DFT results

Calculations on clinopyroxene GeMgO3 with r2SCAN yield a static dielectric constant of 8.1. Experiment gives GeMgO3 (Pbca) a static permittivity of 6.8 (polycrystal, microwave dielectric measurement).